DFT results

Crystal; Symmetry; System; Theory; Remark; Result; measured
InSc₂YN₄; I4̄m2, No. 119; +1% isotropic strain within the (001) plane; PBE; -; out-of-plane strain ε⊥ for the (001) orientation -0.682 %; -
BiNaF₂Br₂; P4mm, No. 99; -1% isotropic strain within the (001) plane; HSE06; -; calculated bandgap 2.29 eV; -
PdAg₂O₂; Immm, No. 71; under +2.25% shear between [010] and [001]; optB88-vdW; -; "energy difference ΔE with respect to the unstrained lattice 0.205 meV per atom; σ_shear 0.205 GPa"; -
ordered Ge₀.₅Sn₀.₅Se₂; -; free-standing 2D crystal, lattice fixed to that of ZrSnSe₄; revPBE; -; IP 5.75 eV; -
In2Al3P2As3; R3m; -; optB88-vdW; -; atomic volume 24.8 Å3/atom; -
TiZrSr₂O₆; I4/m, No. 87; -; rigid-ion Morse (force field); -; energy difference ΔE with respect to the P4/mmm phase -10.89 meV per atom; -
In4AlP5; Imm2; -2.4% biaxial strain in the (100) plane; PBE; -; "reciprocal of the direction-averaged inverse hole effective mass 0.185 m₀; energy difference ΔE with respect to the unstrained lattice 12.28 meV per atom; mean in-plane normal stress in the tension-positive convention -3.215 GPa"; -
Sc2Ga3Al3N8; Pm; -; PET-OMAD-S (machine-learned potential); without LO-TO splitting; ω_max(Γ) 772 cm^-1; -
Al₄CuRu; P4/mmm, No. 123; under +6.75% shear between [100] and [001]; PBEsol; -; "mean NN distance 2.465 angstrom; minimum distance from Ru to its nearest neighbors 2.462 angstrom; maximum first-shell Ru–neighbour separation r_max 2.699 angstrom"; -
TiTa₅C₆; Cmmm, No. 65; -; PET-MAD-S 1.6 (machine-learned potential); -; minimum optical phonon frequency ω_min at the Γ point (imaginary modes negative) 86.46 cm^-1; -
corundum-type Ga₂O₃; -; -; WC; -; calculated bandgap 2.27 eV; band gap = 5.1 eV (α, corundum)
Ti₂W₂C₃Si; P3̄m1, No. 164; under +1.2% shear between [112̄0] and [11̄00]; r2SCAN; -; "mean NN distance 2.189 angstrom; minimum distance from Si to its nearest neighbors 2.574 angstrom; maximum first-shell Si–neighbour separation r_max 2.668 angstrom"; -
ZnMg₅O₆; Cmmm, No. 65; at a pressure of 4 GPa; PBEsol; -; "cell parameter a 4.189 angstrom; b lattice parameter 12.57 angstrom; unit-cell parameter c 4.188 angstrom; mass density 4.260 g/cc; mean NN distance 2.085 angstrom; minimum distance from Mg to its nearest neighbors 2.076 angstrom"; -
Co₅Ir; C2/m, No. 12; +1.5% [100] uniaxial strain; LDA (VWN); -; "electronic density of states near the Fermi level (within about 0.2 eV) 1.463 states/eV per atom; spin polarisation of the electronic states near the Fermi level -27.28 %; highest spin magnetic moment among all atomic sites 1.732 μ_B"; -
TiPbO₃; Pm3̄m, No. 221; at a pressure of 5 GPa; SevenNet-l3i5 (machine-learned potential); -; bulk modulus 194 GPa; TiPbO3 (tetragonal perovskite, P4mm) at ambient pressure: bulk modulus = 88 GPa (single crystal, Brillouin light scattering)
rutile-type CaCl₂; -; -; LDA; -; calculated lowest direct band-gap energy E_dir 5.042 eV; CaCl2 (Pnnm): band gap = 10.5 eV (single crystal, XPS and quantum yield)
CdSn3O4; P4mm; -; r2SCAN+rVV10; doubtful: the cell is unstable against strain in DFT; "C11 89.35 GPa; C12 85.75 GPa; C13 17.26 GPa; C33 34.20 GPa; C44 -130.2 GPa"; -
GaP; R3̄m, No. 166; biaxially strained by -2.4% in the (101̄0) plane, cell otherwise fixed; HSE06@PBE; -; calculated bandgap 1.42 eV; GaP (F-43m): band gap = 2.24 eV (p-type)
SnPb; R3̄m, No. 166; -3% isotropic strain within the (101̄0) plane; PBEsol; doubtful; energy difference ΔE with respect to the unstrained lattice 1.260 meV per atom; -
wurtzite InSb; -; -; r2SCAN; -; atomic volume 35.2 Å3/atom; InSb (F-43m): volume = 33.85 Å³/atom (diffraction)
SnWO5; Cm; at 10 GPa; r2SCAN; -; reciprocal of the direction-averaged inverse hole effective mass 5.333 m₀; -
ordered Ta₀.₂₅Nb₀.₇₅N; P6̄m2, No. 187; -; r2SCAN; -; atomic volume 10.9 Å3/atom; -
Pb₅C₄Ge; P3m1, No. 156; at a pressure of 1 GPa; r2SCAN+D3(BJ); -; calculated bandgap 0.00 eV; -
Hf2Ta3WC6; Cm; -; RPBE; -; calculated bandgap 0.00 eV; -